Calculated properties

Compound & Space group & System & Method & Remark & Highest zone-center phonon frequency [cm-1] & measured \\
\hline
NiAs-type BaO & #194 & [1$\bar{1}$00] axis strained uniaxially by -1.2% & B3LYP & without LO-TO splitting & 428 & unstrained BaO (Fm-3m): highest zone-centre phonon = 146 cm⁻¹ (infrared TO mode) \\
trigonal ZrGe$_2$O$_6$ & #162 & sheared by +6.75% between the [11$\bar{2}$0] and [0001] axes & r2SCAN & without LO-TO splitting & 803 & - \\